DFT results

1. PbSi5N8 (F-43m, no. 216): GFN1-xTB (tight binding) calculated band gap 2.84 eV
2. Mg2ZnO3 (P-3m1, no. 164), +2.4% biaxial strain in the (0001) plane, other dimensions held: LDA static dielectric constant 16.0
3. CoBr2, 2D sheet: PBEsol (remark: doubtful: the k-mesh, or the interpolation on it, may be too coarse) mean in-plane Young's modulus of the sheet 19.53 N/m
4. ZrSi2O6 (C222, no. 21), -2.4% biaxial strain in the (001) plane: PBEsol lattice constant a 5.062 Å, lattice constant b 9.671 Å, lattice constant c 6.189 Å, density 2.668 g/cm³, mean distance to the nearest neighbour 1.654 Å, shortest distance from O to its first shell of neighbours 1.613 Å
5. CsTlSnF6 (P3m1, no. 156): PBE lattice constant a 6.339 Å, lattice constant c 5.595 Å, density 4.861 g/cm³, mean distance to the nearest neighbour 2.212 Å
6. hcp Lu: PBEsol volume 27.6 Å³/atom [expt.: volume 29.69 Å³/atom (diffraction)]
7. Na3LiNb4O12 (C2, no. 5): HSE06@PBE calculated band gap 5.75 eV
8. SrMgTe2 (P4/mmm, no. 123): PBEsol formation energy -1.15 eV/atom
9. MgHg2Zn2O5 (C2/m, no. 12): AM05 density of states within about 0.2 eV of the Fermi level 0.075 states/eV per atom
10. RbCuCrN2 (P-4m2, no. 115): PBE calculated band gap 0.00 eV
11. PbTiO2Te (P4mm, no. 99): PBEsol formation energy -1.68 eV/atom
12. WTiSe3Te (P3m1, no. 156): PBEsol density of states within about 0.2 eV of the Fermi level 0.344 states/eV per atom
13. Cd3HgS3Se (Pm), +3% uniaxial strain along [001], other dimensions held: B3PW91 calculated band gap 1.49 eV
14. Sn2Ge3Si3 (P3m1, no. 156): PET-OMAD-S (machine-learned potential) shear modulus (Hill average) 29.99 GPa, Young's modulus (Hill average) 77.60 GPa, elastic constant C11 106.2 GPa, elastic constant C12 44.06 GPa, elastic constant C13 34.83 GPa, elastic constant C33 125.7 GPa
15. TaGeSi (P4mm): MACE-MPA-0 (machine-learned potential) formation energy -0.28 eV/atom
16. Sc2AlN3 (C2/m): LDA (remark: doubtful: the gap is so narrow that the bands may be inverted) hole mass (harmonic mean over directions) 0.402 m_e